Computed values

We ran DFT-PBE on B1 NaF and found that its volume is 13 Å³/atom. In experiments on it, the volume is 12.44 Å³/atom (303 K, diffraction).